Formula, Space group, Case, Theory, Remark, Volume per atom [Å³/atom], lab value
AgZn5, No. 189, -, HSE12s, -, 15, -
VGa12, No. 204, -, r2SCAN meta-GGA, doubtful, 17, -
zircon-type ScVO4, No. 141, uniaxial [001] strain of -2.4%, vdW-DF3-opt2, -, 12, unstrained ScVO4 (I41/amd): volume = 11.72 Å³/atom (diffraction)
Be3ZnTe3S, No. 46, -, HSE06 hybrid DFT, -, 22, -
CoNiAl12, No. 2, uniaxial [001] strain of +2.4%, PET-OMAD-S (machine-learned potential), -, 15, -
Mn2CoZnC, P4/mmm, -, DFT (PBEsol), -, 11, -
WMo2NbO8, P2/m, -, r2SCAN meta-GGA, -, 11, -
ZnGeO3, No. 11, -, MACE-MPA-0+D3(BJ) (machine-learned potential), -, 12, -
NiCu3Ru5, Imm2, +0.5% biaxial strain in the (001) plane, MACE-MPA-0 (machine-learned potential), -, 13, -
Rb2BaCd2S4, No. 12, -, PET-MAD-S 1.6 (machine-learned potential), -, 31, -
NdPd2Ge2, No. 139, -, r2SCAN meta-GGA, -, 19, -
WCo3, Pm-3n, -, DFT (PBEsol), -, 12, WCo3 (P63/mmc): volume = 11.69 Å³/atom (diffraction)